Simulation summary

1. hexagonal PuPt5 [#191]: r2SCAN V/N 18.3 Å3/atom
2. trigonal AgVTeO6 [#163]: r2SCAN+U V/N 12.6 Å3/atom
3. β′-AgZn: r2SCAN V/N 15.5 Å3/atom; vs experiment: volume = 15.72 Å³/atom (diffraction)
4. Ag2MgGeO4 [Pc]: r2SCAN V/N 13.8 Å3/atom